Compound	Symmetry	Case	experimental value	Functional	Remark	Result
rock-salt NdS	-	+2.4% [001] uniaxial strain	unstrained NdS (cubic, Fm-3m): density = 6.36 g/cm³ (theoretical density)	GGA-PBE	-	density 5.931 g/cm^3; mean NN distance 2.887 Å; minimum first-shell distance around Nd 2.887 Å; maximum first-shell Nd–neighbour separation r_max 2.961 Å; mean transverse strain ε_trans -0.153 %
rock-salt LaS	Fm-3m	-	bulk modulus = 83 GPa (fcc)	GGA-PBEsol	-	bulk modulus K 90 GPa
GeO6Si2	No. 21	(001) plane strained biaxially by -1.6%	-	PBE0@PBE	-	theoretical band gap 7.33 eV
AgMn3N	No. 115	-	-	HSE03	-	theoretical band gap 0.00 eV
AsFeI	No. 31	-	-	SevenNet-0 (machine-learned potential)	-	formation enthalpy -0.05 eV/atom
Mg4O8SnTi	No. 216	-	-	rigid-ion Morse (force field)	-	average volume per atom 11.2 Å3/atom
alpha-PbO2-type O2Sn	-	-	O2Sn (Pbcn): band gap = 3.74 eV (film, optical transmission)	DFT-LDA	-	theoretical band gap 1.17 eV
Al2O6SnZn	No. 164	-	-	B3LYP	-	theoretical band gap 0.48 eV
AlInN2Ti4	No. 187	-	-	r²SCAN	-	electronic DOS in a window of about ±0.2 eV centered on the Fermi energy 0.471 states/eV per atom
GeN8Si5	No. 82	-	-	DFT-LDA	-	average volume per atom 9.7 Å3/atom
CuLaOSe	No. 129	(110) plane strained biaxially by -2%	-	GGA-PBE	doubtful	half-trace of the in-plane stress tensor (compression negative) -2.617 GPa
WSeTe	P-3m1	P-3m1 order with 10% unlike pairs	-	revTPSS	doubtful: it includes the strain energy of another functional's geometry	total energy with respect to the P63mc-ordered phase 4.350 meV per atom
orthorhombic PtSi	-	(001) plane strained biaxially by +2.4%	-	GGA-PBE	-	maximum first-shell Si–neighbour separation r_max 2.957 Å; out-of-plane strain normal to (001) -2.133 %
AgCdO4V	No. 62	-1.2% [001] uniaxial strain	-	GGA-PBE	-	directional harmonic mean hole mass ⟨1/m_h*⟩⁻¹ 2.304 mₑ; ΔE vs. the undeformed cell 0.511 meV per atom; applied uniaxial stress (σ > 0 for tension) -0.947 GPa
Co5Cu	No. 187	-	-	DFT-LDA	-	electronic DOS in a window of about ±0.2 eV centered on the Fermi energy 0.847 states/eV per atom; spin polarization near E_F -58.42 %; max. atomic spin moment m_s 1.579 μ_B
CdP4STi4	No. 139	pressurized to 8 GPa	-	GGA-PBEsol	-	electronic DOS in a window of about ±0.2 eV centered on the Fermi energy 0.633 states/eV per atom
2H-Se2W	-	-	bulk modulus = 72 GPa	GFN1-xTB (tight binding)	-	bulk modulus K 55 GPa
BrCl5Cs2InY	No. 107	-	-	PET-OMat-S (machine-learned potential)	-	lowest Γ-point phonon frequency excluding acoustic modes (imaginary reported as negative) -31.69 cm⁻¹
Hf4ZrSe10	-	sheet	-	HSEsol	-	conduction band minimum below the vacuum level 4.90 eV
Hf2S3Se3Zr	-	2D form, uniaxially strained by +1% along a shortest lattice vector	-	GGA-PBE	-	conduction band minimum below the vacuum level 5.11 eV
As2O3	No. 132	-	-	rSCAN	doubtful	electronic DOS in a window of about ±0.2 eV centered on the Fermi energy 0.089 states/eV per atom
cubic BaO3Ti	-	ε_biax = -3% in the (111) plane, all other strains zero	unstrained BaO3Ti (Pm-3m): band gap = 3.41 eV (thermal gap from high-temperature equilibrium conductivity (above 600 C), conductivity minimum vs PO2)	DFT-LDA	-	theoretical direct gap E_g,dir 1.769 eV
tetragonal NaO3Ta	No. 127	-	NaO3Ta (orthorhombic perovskite, Pnma): band gap = 4.0 eV	DFT-LDA	-	theoretical band gap 2.18 eV
B4In3LaO12	No. 155	-	-	SevenNet-l3i5 (machine-learned potential)	-	C44 32.18 GPa
CdGeO3Zn	No. 156	-	-	GGA-PBEsol	-	average volume per atom 14.4 Å3/atom
AlN4ScY2	No. 10	-	-	r²SCAN	-	average volume per atom 12.3 Å3/atom
Al2GaIn2Sb5	No. 44	-	-	PET-OMat-S (machine-learned potential)	-	formation enthalpy -0.12 eV/atom
C6Si5Sn	No. 156	(0001) plane strained biaxially by +2.25%	-	GGA-PBE	-	unit-cell parameter a 3.248 Å; unit-cell parameter c 15.61 Å; density 3.858 g/cm^3; mean NN distance 1.914 Å; minimum first-shell distance around C 1.863 Å; maximum first-shell C–neighbour separation r_max 2.080 Å
CsAgO	Cmcm	on the lattice of CsAuO	-	GGA-PBEsol	-	theoretical band gap 1.52 eV
Ge2SrZn2	No. 139	(001) plane strained biaxially by +1%	-	r²SCAN	-	out-of-plane strain normal to (001) -0.852 %
Mg3Zn3Al4N8	C2	+3% uniaxial strain along [010], other dimensions held	-	MACE-MPA-0 (machine-learned potential)	-	ΔE vs. the undeformed cell 7.777 meV per atom; applied uniaxial stress (σ > 0 for tension) 6.953 GPa
N2NbV	No. 156	pressurized to 6 GPa	-	GGA-PBE	-	relative volume change -2.569 %